## Hf3ZrS5Se3 (space group Cm), -1% biaxial strain in the (100) plane
r2SCAN+D3(BJ) results
longest Zr–neighbour distance in the first coordination sphere: 2.678 angstrom
lattice strain Δd/d_0 of the (100) planes: 0.430 %

## IrCo3GeSi3 (space group R3), at 7.5 GPa
DFT (PBEsol) results
remark: without LO-TO splitting
ω_max(Γ): 431 1/cm

## Hf3Zr3AlSn (space group R-3)
DFT (PBEsol) results
formation energy per atom: -0.28 eV/atom

## Zn2HgS2Se (space group Cm)
DFT-LDA results
wavenumber of the lowest-lying optical phonon at the Brillouin zone centre (negative if imaginary): 40.74 1/cm

## TaSiC2 (space group P3m1), P3m1 order with 12% unlike pairs
LAK results
DOS near E_F (about ±0.4 eV): 0.203 states/eV per atom

## ZrRuCo5Ge6 (space group Cmm2), +3% biaxial strain in the (010) plane
DFT (PBEsol) results
longest Zr–neighbour distance in the first coordination sphere: 3.279 angstrom
lattice strain Δd/d_0 of the (010) planes: -2.244 %

## Mo2CoNiSi2 (space group R-3m)
DFT (PBEsol) results
V/N: 14.2 Å³/atom

## CoFeNi2 (space group P4mm), -2% uniaxial strain along [001]
EAM (force field) results
V/N: 11.1 Å³/atom

## Li3AsO4 (space group Pmn2_1), +1.5% biaxial strain in the (001) plane, other dimensions held
DFT (PBE) results
CBM effective mass: 0.60 m₀

## ZrSi3O8 (space group R3m), at 2 GPa
WC results
theoretical smallest valence-to-conduction band gap at the same k-point: 4.918 eV

## WCo4Ni3 (space group P-4m2)
PET-OMat-S (machine-learned potential) results
remark: without LO-TO splitting
ω_max(Γ): 250 1/cm

## TiPb2S4Se2 (space group P-3m1), on the lattice of TiSn2S4Se2
optB88-vdW results
DOS near E_F (about ±0.2 eV): 0.456 states/eV per atom

## WSe3 (space group P6/mmm)
DFT (PBE) results
DOS near E_F (about ±0.4 eV): 0.718 states/eV per atom

## Ga2AlN3 (space group I-4m2)
PBEsol0 results
theoretical energy gap: 4.21 eV
measured: Ga2AlN3 (alloy, P63mc): band gap 4.09 eV (film, photoluminescence peak)

## CdZnTe2 (space group P3m1), at 6 GPa
DFT (PBEsol) results
wavenumber of the lowest-lying optical phonon at the Brillouin zone centre (negative if imaginary): 18.11 1/cm

## tetragonal PbTiO3 (space group P4mm), at 8 GPa
DFT (PBE) results
lattice parameter a: 3.893 angstrom
unit-cell edge length c: 4.018 angstrom
ρ_calc: 8.265 g/cm3
mean distance to the closest neighbouring atom: 2.023 angstrom
shortest Ti nearest-neighbour distance: 1.811 angstrom
longest Ti–neighbour distance in the first coordination sphere: 1.811 angstrom
measured: PbTiO3 (P4mm) at ambient pressure: density 7.9 g/cm³ (single crystal); PbTiO3 (tetragonal perovskite type, P4mm) at ambient pressure: a = 3.896, c = 4.136 Å

## PbSi (space group P6_3mc)
DFT (PBE) results
ρ_calc: 6.320 g/cm3
mean distance to the closest neighbouring atom: 2.714 angstrom
lattice parameter a: 4.431 angstrom
unit-cell edge length c: 7.271 angstrom
shortest Pb–X distance (X any atom): 2.714 angstrom

## Co2NiCu2 (space group R3m), -1% biaxial strain in the (0001) plane
DFT (PBEsol) results
DOS near E_F (about ±0.2 eV): 0.749 states/eV per atom
spin polarisation near the Fermi level: -53.53 %
maximum local spin moment: 1.595 μ_B
energy difference ΔE with respect to the unstrained lattice: 3.173 meV atom⁻¹
mean in-plane stress (negative in compression): -4.760 GPa

## HfZrSe4, two-dimensional structure
DFT (PBE) results
conduction band minimum below the vacuum level: 5.06 eV

## 4H-SiC
Vashishta (force field) results
remark: without LO-TO splitting
ω_max(Γ): 1047 1/cm
measured: SiC (3-layer polytype, F-43m): highest zone-centre phonon 795 cm⁻¹ (Raman)

## GaB5N3P3 (space group P3m1)
rev-vdW-DF2 results
formation energy per atom: -0.32 eV/atom

## CoNiGeSi (space group Pmc2_1), +3% uniaxial strain along [100]
DFT (PBE) results
DOS near E_F (about ±0.2 eV): 0.312 states/eV per atom
energy difference ΔE with respect to the unstrained lattice: 0.891 meV atom⁻¹
uniaxial stress σ (positive in tension): 1.132 GPa

## WSeTe, two-dimensional structure, +1% biaxial strain in its plane
WC results
hole eff. mass (directional harmonic avg.): 0.518 m₀

## 3R-MoSSe
PBE+D3(BJ) results
theoretical energy gap: 0.67 eV
measured: MoSSe (P3m1): band gap 1.96 eV (film, 1 layer, 13 K, scanning tunnelling spectroscopy)